First-principles data

Q: What does DFT-PBEsol give for InAsAlN3 (P21)?
A: The calculated E_gap is 1.2 eV.

Task: estimate the hybrid DFT (HSE06) result for Ge2CO6 (C222) (on the lattice of Si2CO6).
Answer: calculated E_gap 6.0 eV

Task: estimate the RPBE result for Mg₂SSe (P4̄m2).
Answer: calculated E_gap 2.9 eV

Q: What does PBE+U give for the sodium palladium manganese fluoride NaPdMnF₆ (P4₂nm)?
A: The maximum site-projected spin moment is 4.580 Bohr magnetons.

Q: What does PET-MAD-S 1.6 (machine-learned potential) give for Ga₃AlP₂Sb₂ (P3m1)?
A: The E_form is -0.3 eV/atom.

Task: estimate the DFT (r2SCAN) result for the cesium potassium magnesium selenide CsKMgSe₂ (P4̄m2).
Answer: lowest optical phonon frequency at Γ (imaginary shown as negative) 51.84 cm-1

Task: estimate the DFT (r2SCAN) result for Hf4ZrNbN6 (P3m1) (-1.5% biaxial strain in the (0001) plane).
Answer: a 3.137 Å, unit cell dimension c 15.88 Å, density 12.05 g/cm3, mean nearest-neighbour (NN) spacing 2.225 Å, minimum first-shell coordination distance d_min of Nb 2.254 Å and distance from Nb to its farthest first-shell neighbor 2.254 Å

Task: estimate the DFT-PBE result for WMoSiN (Pmm2).
Answer: bulk modulus K 252 GPa

Q: What does rSCAN give for hexagonal BN?
A: The calculated direct band gap is 4.138 eV.
Experiment gives BN (hexagonal (layered), P63/mmc) a smallest direct gap of 6.42 eV (film, 300 K, photocurrent excitation spectroscopy).

Q: What does PET-MAD-S 1.6 (machine-learned potential) give for CrB-type NiB (remark: without LO-TO splitting)?
A: The maximum zone-center phonon frequency (no LO-TO splitting) is 732 cm-1.

Task: estimate the DFT-PBEsol result for intermetallic Au₁₀CdSn (C2).
Answer: electronic DOS in a window of about ±0.4 eV centered on the Fermi energy 0.294 states/eV per atom

Task: estimate the rev-vdW-DF2 result for MoPI (P6̄m2).
Answer: E_form 0.1 eV/atom

Q: What does DFT (r2SCAN) give for a sheet of SnSSe (remark: doubtful)?
A: The electron affinity χ is 4.9 eV.

Task: estimate the DFT-PBE result for the tantalum niobium vanadium nitride TaNbVN₃ (P6̄) (-4.5% biaxial strain in the (0001) plane).
Answer: a 4.902 Å, unit cell dimension c 2.913 Å, density 10.05 g/cm3, mean nearest-neighbour (NN) spacing 2.013 Å, minimum first-shell coordination distance d_min of V 2.061 Å and distance from V to its farthest first-shell neighbor 2.061 Å

Q: What does optB88-vdW give for AuGaTe2 (P3m1) (-1% biaxial strain in the (0001) plane)?
A: The volume is 32 A^3/atom.

Q: What does DFT (LDA) give for Ge₂Pb₃C₃Sn₂ (R3m)?
A: The density is 8.186 g/cm3, the mean nearest-neighbour (NN) spacing is 2.353 Å, the a is 3.605 Å, the unit cell dimension c is 56.26 Å and the mean first-shell distance at the Pb site is 2.249 Å.

Task: estimate the DFT-PBEsol result for Fe6PtNi (P4/mmm) (-2.25% biaxial strain in the (110) plane).
Answer: ε⊥ (normal to the (110) plane) 3.226 %

Q: What does DFT (LDA) give for the molybdenum tungsten sulfide MoW₃S₈ (Imm2) (-3% biaxial strain in the (010) plane)?
A: The reciprocal of the direction-averaged inverse hole effective mass is 0.765 m_e, the elastic strain energy is 32.27 meV/atom and the ⟨σ∥⟩ (tension positive) is -10.74 GPa.

Task: estimate the HSE06@PBE result for the lithium aluminum hydride LiAlH₄ (P4̄3m) (+1.5% biaxial strain in the (110) plane).
Answer: calculated E_gap 4.9 eV

Q: What does HSE06@PBE give for CuAu-ordered GaInP₂?
A: The calculated E_gap is 1.8 eV.
As measured, Ga0.5In0.5P (alloy, F-43m) has a band gap of 1.85 eV (direct).

Q: What does MACE-MPA-0 (machine-learned potential) give for intermetallic ReRu₄Ir₃ (P3m1) (-1% biaxial strain in the (11-20) plane)?
A: The volume is 14 A^3/atom.

Task: estimate the DFT-PBE result for NaCl (P63/mmc).
Answer: E_form -1.8 eV/atom
As measured, NaCl (Fm-3m) has a formation enthalpy of -411 kJ/mol (298 K, thermochemical table).

Task: estimate the DFT-PBE result for Sn2GeSiO8 (P2/m) (+4.5% biaxial strain in the (001) plane).
Answer: reciprocal of the direction-averaged inverse hole effective mass 3.085 m_e

Task: estimate the WC result for the scandium indium nitride Sc₂InN₃ (P3̄m1).
Answer: reciprocal of the direction-averaged inverse hole effective mass 0.405 m_e